| formula | symmetry | system | theory | remark | volume [Å³/atom] | experiment |
|---|---|---|---|---|---|---|
| anduoite (As2Ru) | - | -2.25% isotropic strain within the (100) plane | PET-OMat-S (machine-learned potential) | - | 16.8 | unstrained As2Ru (Pnnm): volume 16.61 Å³/atom (diffraction) |
| TiAl3-type InPd3 | I4/mmm, no. 139 | - | DFT-PBE | - | 16.5 | - |
| GaSb | - | at p = 1 GPa | CHGNet 0.3.0+D3(BJ) (machine-learned potential) | - | 27.5 | - |
| ordered Mg0.5Zn0.5O | P-6m2, no. 187 | -2% [1-100] uniaxial strain | DFT-PBEsol | - | 11.1 | - |
| alpha-GeTe | R3m, no. 160 | -2% isotropic strain within the (0001) plane | DFT-r2SCAN | - | 27.5 | unstrained GeTe (Fm-3m): volume 26.81 Å³/atom (diffraction) |
| Al2NbRu3 | P-3m1, no. 164 | - | PET-OMAD-S (machine-learned potential) | - | 13.9 | - |
| cubic Laves phase Zn2Zr | - | -1% [001] uniaxial strain | DFT-PBEsol | - | 16.0 | unstrained Zn2Zr (Fd-3m): volume 16.86 Å³/atom (diffraction) |
| CHfN2Zr2 | I4/mmm, no. 139 | - | PET-OMAD-S (machine-learned potential) | - | 11.9 | - |
| Al5TaTiZr | P4/mmm, no. 123 | - | DFT-PBEsol | - | 16.5 | - |
| MoNTi | P3m1, no. 156 | - | DFT-PBEsol | - | 11.9 | - |
| carobbiite (FK) | - | - | DFT-PBEsol | - | 18.5 | volume 19.11 Å³/atom (diffraction) |
| β-cristobalite O2Si | I-42d, no. 122 | +2% isotropic strain within the (001) plane | PET-OMAD-S+D3(BJ) (machine-learned potential) | - | 14.9 | unstrained O2Si (P3121): volume 12.58 Å³/atom (diffraction) |
| B2 GaRu | Pm-3m | - | PET-OMAD-S (machine-learned potential) | - | 13.3 | volume 13.64 Å³/atom (diffraction) |
| 4H-Ag | P63/mmc | at 5 GPa | SCC-DFTB (tight binding) | - | 18.4 | Ag (P63/mmc) at ambient pressure: volume 18.04 Å³/atom (diffraction) |
| AlRuTiW | F-43m, no. 216 | - | DFT-PBEsol | - | 14.8 | - |
| CaGaO | P4/nmm | - | BLYP | doubtful: it relaxed to a cell whose proportions differ from the given one's by over 8% | 18.7 | - |
| CHf2P | P-3m1, no. 164 | - | DFT-PBE | - | 15.3 | - |
| A15 InNb3 | - | - | DFT-PBE | - | 18.8 | volume 18.64 Å³/atom (diffraction) |
| WC-type MoN | P-6m2, no. 187 | - | WC | - | 10.0 | MoN (P63mc): volume 10.01 Å³/atom (diffraction) |
| L21 InPt2Sc | - | - | PET-OMat-S (machine-learned potential) | - | 18.0 | - |
| zinc-blende CdSe | F-43m | - | Stillinger-Weber (force field) | - | 27.7 | CdSe (P63mc): volume 28.05 Å³/atom (diffraction) |
| TaNbC2 | P-6m2 | - | DFT-r2SCAN | - | 13.1 | - |
| rock-salt ZrC | Fm-3m | - | DFT (LDA) | - | 12.4 | volume 12.98 Å³/atom (298 K, diffraction) |
| AlI | P63/mmc | - | DFT-PBEsol | - | 31.9 | - |
| cubic BP | - | +0.75% isotropic strain within the (110) plane | PET-OMAD-S (machine-learned potential) | - | 11.7 | unstrained BP (F-43m): volume 11.68 Å³/atom (diffraction) |
| KYTe2 | R-3m | - | DFT (LDA) | - | 32.8 | - |
| Al2CuRu | P4/mmm, no. 123 | - | PET-OMat-S (machine-learned potential) | - | 13.4 | - |
| NaCl-type BrRb | - | at p = 4.5 GPa | DFT-PBE | - | 34.7 | BrRb (Fm-3m) at ambient pressure: volume 40.65 Å³/atom (diffraction) |
| 2H-MoSSe | - | - | GFN1-xTB (tight binding) | doubtful: it relaxed to a cell whose proportions differ from the given one's by over 8% | 18.9 | - |
| ordered Ge0.5Si0.5C | R3m, no. 160 | +1% isotropic strain within the (0001) plane | PET-OMAD-S+D3(BJ) (machine-learned potential) | - | 11.5 | - |
| AuLi3 | Fm-3m, no. 225 | +1.5% [001] uniaxial strain | DFT-r2SCAN | - | 15.3 | unstrained AuLi3 (Fm-3m): volume 15.64 Å³/atom (diffraction) |
| hcp Mg | P63/mmc | - | MEAM (force field) | - | 23.2 | volume 23.24 Å³/atom (diffraction) |